Computed values

Calculations on cubic Na3YCl6 (sodium yttrium chloride) (Fm-3m, no. 225) with PET-OMat-S (machine-learned potential) yield a relative total energy (P21/c phase taken as zero) of 137.8 meV atom⁻¹.
Calculations on TiSnSe4 (P3m1) (at 1.5 GPa) with PBE0 (remark: doubtful: the step to a band edge, which was taken from another method's bands, may not hold here) yield a computed VBM–CBM gap of 1.07 eV.
Calculations on rhombohedral Li2TaNbO6 (R3, no. 146) (+2.4% uniaxial deformation along [0001]) with GGA-PBEsol yield a me* of 1.25 m_0.
With GGA-PBE, we obtain for tetragonal RhNiAl2 (P4/mmm, no. 123) a D(E) averaged from about 0.2 eV below to about 0.2 eV above EF of 0.543 states/eV per atom and a mean Fermi velocity ⟨vF⟩ of 5.030 10⁵ m/s.
Calculations on zinc-blende BP (F-43m) (-1% uniaxial strain along [110]) with GFN1-xTB (tight binding) (remark: without LO-TO splitting) yield a maximum zone-center phonon frequency (no LO-TO splitting) of 794 cm-1. As measured, unstrained BP (zinc blende, F-43m) has a highest zone-centre phonon of 794 cm⁻¹ (300 K, Raman scattering).
Calculations on tetragonal Pb2TiSnO6 (P4/mmm, no. 123) with GGA-PBE yield a computed VBM–CBM gap of 1.84 eV.
With PET-OMat-S (machine-learned potential), we obtain for orthorhombic CoVO4 (Cmmm, no. 65) a lowest ω_opt(Γ) (< 0 if imaginary) of -212.8 cm-1.
Calculations on Ta2O5 (Cmmm) with GGA-PBE yield a ΔHf of -2.85 eV atom⁻¹. In experiments on Ta2O5 (β, orthorhombic), the formation enthalpy is -2045.3 kJ/mol.
Calculations on trigonal In2CrO6 (P-31m, no. 162) with MACE-MPA-0+D3(BJ) (machine-learned potential) (remark: without LO-TO splitting) yield a maximum zone-center phonon frequency (no LO-TO splitting) of 578 cm-1.
Calculations on monoclinic Co3NiSiGe (Pm, no. 6) ((010)-plane biaxial strain: +4.5%) with GGA-PBE yield an average volume per atom of 11.8 Å³/atom.
Calculations on BaSrTiPbO6 (Pmm2) (+2.4% biaxial strain in the (001) plane) with HSEsol yield a computed VBM–CBM gap of 2.31 eV.
With GGA-PBE, we obtain for AlN (aluminum nitride) (+1% uniaxial deformation along [11-20]) a lattice parameter a of 3.130 angstrom, a cell parameter along the c axis of 5.007 angstrom, a D_calc of 3.185 g/cm3, a mean nearest-neighbour distance of 1.903 angstrom, a minimum first-shell distance around Al of 1.903 angstrom and a distance from Al to its farthest first-shell neighbor of 1.915 angstrom. Experiment gives unstrained AlN (2H, P63mc) a density of 3.26 g/cm³. Experiment gives unstrained AlN (wurtzite, P63mc) a = 3.11, c = 4.98 Å (300 K).
Calculations on orthorhombic SrCo2O3 (Cmmm, no. 65) (without spin polarization) with GGA-PBEsol yield a computed VBM–CBM gap of 0.00 eV.
Calculations on monoclinic HfFe5Sn2Ge2 (Cm, no. 8) ((100)-plane biaxial strain: +2%) with GGA-PBE yield a distance from Ge to its farthest first-shell neighbor of 3.105 angstrom and a lattice strain Δd/d0 of the (100) planes of -1.286 %.
With MACE-MPA-0 (machine-learned potential), we obtain for tetragonal Ti3CN2 (I4/mmm, no. 139) an average volume per atom of 9.8 Å³/atom.
With GGA-PBE, we obtain for orthorhombic PtNiSi2 (Pmc21, no. 26) (-1.2% uniaxial deformation along [010]) an average volume per atom of 13.8 Å³/atom.
Calculations on monoclinic CdZn3Se2Te2 (Pm, no. 6) ((001)-plane biaxial strain: -2.4%) with GGA-PBEsol yield a computed direct band gap of 0.530 eV.
Calculations on orthorhombic GeWO5 (Amm2, no. 38) with GGA-PBEsol yield a lattice parameter a of 3.694 angstrom, a b lattice parameter of 3.730 angstrom, a cell parameter along the c axis of 12.58 angstrom, a D_calc of 6.445 g/cm3 and a mean nearest-neighbour distance of 1.857 angstrom.
With PET-MAD-S 1.6 (machine-learned potential), we obtain for ThTiB4 (Cmmm) (remark: without LO-TO splitting) a maximum zone-center phonon frequency (no LO-TO splitting) of 853 cm-1.
With GGA-PBEsol, we obtain for PdAuAg2 (Pmm2) (remark: without LO-TO splitting) a maximum zone-center phonon frequency (no LO-TO splitting) of 188 cm-1.
With MS2, we obtain for trigonal ordered CdS0.5Te0.5 (P3m1, no. 156) (+1% uniaxial deformation along [11-20]) an E_strain of 0.389 meV atom⁻¹ and a uniaxial stress (+ tensile, − compressive) of 0.428 GPa.
With GGA-PBEsol, we obtain for Sn3Si5 (P-43m) (-2.4% uniaxial strain along [111]) a computed direct band gap of 0.300 eV.
Calculations on trigonal Sn4TiS2Se8 (P3m1, no. 156) with rev-vdW-DF2 yield an average volume per atom of 24.8 Å³/atom.
Calculations on Cu3Sn (P-6m2) with DFT-LDA yield a D_calc of 8.872 g/cm3, a mean nearest-neighbour distance of 2.510 angstrom, a lattice parameter a of 2.926 angstrom, a cell parameter along the c axis of 7.806 angstrom and an average of the 12 shortest interatomic distances from the Cu site of 2.731 angstrom. In the lab, Cu3Sn (orthorhombic Cu3Ti type, Pmmn) shows a density of 8.9 g/cm³.
Calculations on a freestanding sheet of Nb2Mo2S5Se3 (under an in-plane biaxial strain of +2%) with GFN1-xTB (tight binding) yield a D(E) averaged from about 0.2 eV below to about 0.2 eV above EF of 0.918 states/eV per atom, an E_strain of 6.986 meV atom⁻¹ and a mean normal membrane stress (tension positive) of 1.512 N/m.
Calculations on SiC (P63/mmc) with r2SCAN meta-GGA yield a D(E) averaged from about 0.2 eV below to about 0.2 eV above EF of 0.073 states/eV per atom and a relative total energy (R3m phase taken as zero) of 860.5 meV atom⁻¹.
With DFT-LDA, we obtain for In2Ga2AlN5 (R3m) (+2% uniaxial strain along [11-20]) (remark: doubtful) a direction-averaged hole mass mh (harmonic mean) of 0.631 m_0.
With GGA-PBEsol, we obtain for tetragonal ordered Hf0.5Zr0.5O2 (P-4m2, no. 115) ((100)-plane biaxial strain: -1.5%) a lowest ω_opt(Γ) (< 0 if imaginary) of 80.38 cm-1, a mean high-frequency relative permittivity of 5.422 and a static refractive index n(0) averaged over directions of 2.329.
With GGA-PBE, we obtain for monoclinic ordered NiSi0.75Ge0.25 (Pm, no. 6) (+3% uniaxial deformation along [100]) a distance from Si to its farthest first-shell neighbor of 2.746 angstrom and a ⟨ε⊥⟩ of -1.159 %.
Calculations on trigonal Ag3ClBr2 (P-3m1, no. 164) with GFN1-xTB (tight binding) yield a lowest ω_opt(Γ) (< 0 if imaginary) of 47.15 cm-1.
With GGA-PBE, we obtain for trigonal YScAlN3 (P3m1, no. 156) (remark: without LO-TO splitting) a maximum zone-center phonon frequency (no LO-TO splitting) of 648 cm-1.
Calculations on hexagonal Lu3Fe6Ni2Al (P63/mmc, no. 194) with GGA-PBE yield a largest on-site spin moment of 2.010 Bohr magnetons.